DFT results

Measurements on GeO2 (P42/mnm) find a band gap of 4.68 eV (rutile). argutite (germania) was studied in GW (G0W0@r²SCAN), where its calculated bandgap equals 4.30 eV.
rhombohedral Hg2Cu3S3Te2 [#160] was studied in r2SCAN, where its cell volume per atom equals 23.0 Å³/atom.
tetragonal BeGaAlSe4 (beryllium gallium aluminum selenide) [#82] (+0.8% (001) biaxial strain) was studied in PBEsol, where its total energy per atom referenced to zero strain equals 0.646 meV/atom and its avg. in-plane stress (+ = tension) equals 0.582 GPa.
Within SevenNet-0 (machine-learned potential), NbNiCu2 [Pmmn] (remark: doubtful: it relaxed to a cell whose proportions differ from the given one's by over 8%) is found to have a Hill-averaged shear modulus GH of 35.09 GPa, a modulus of elasticity (Hill average) of 98.83 GPa, a Poisson's ratio (Voigt–Reuss–Hill average) of 0.408, a vL (polycrystal) of 5.043 km s⁻¹, a vt (polycrystal) of 1.985 km s⁻¹ and a Debye temperature from elastic constants of 284.9 K.
Within PBEsol, triclinic Nb2MoO8 (niobium molybdenum oxide) [#1] ((001) plane strained biaxially by +2.4%, remaining dimensions unchanged) (remark: without LO-TO splitting) is found to have a highest-frequency Γ mode without LO–TO splitting of 909 cm^-1.
tetragonal Ta-Nb-Al compound TaNbAl [#107] was studied in SOGGA, where its calculated bandgap equals 0.00 eV.
tetragonal Zr-Ti-Pt compound ZrTiPt [#129] was studied in M06-SX, where its density of states N(E) averaged over approximately EF ± 0.2 eV equals 0.366 states/eV per atom.
trigonal SrBi2O6 (strontium bismuth oxide) [#162] was studied in PET-OMAD-S (machine-learned potential), where its Hill-averaged shear modulus GH equals 35.44 GPa, its modulus of elasticity (Hill average) equals 92.27 GPa, its elastic modulus C11 equals 167.4 GPa, its elastic modulus C12 equals 86.57 GPa, its elastic modulus C13 equals 46.07 GPa and its elastic modulus C33 equals 78.69 GPa.
Within r2SCAN, monoclinic barium thiosilicate [#11] is found to have a calculated bandgap of 3.57 eV.
Within PBEsol, tetragonal Mn-Ni-Al compound Mn2NiAl3 [#123] (remark: without LO-TO splitting) is found to have a highest-frequency Γ mode without LO–TO splitting of 346 cm^-1.
Experiment gives ZnO (P63mc) a volume of 11.90 Å³/atom (293 K, diffraction). Within LDA, B3 zinc oxide is found to have a cell volume per atom of 11.3 Å³/atom.
Within PBEsol, tetragonal Y-Au-Zn-Ga compound YAuZn2Ga [#119] is found to have a density of states N(E) averaged over approximately EF ± 0.2 eV of 0.491 states/eV per atom.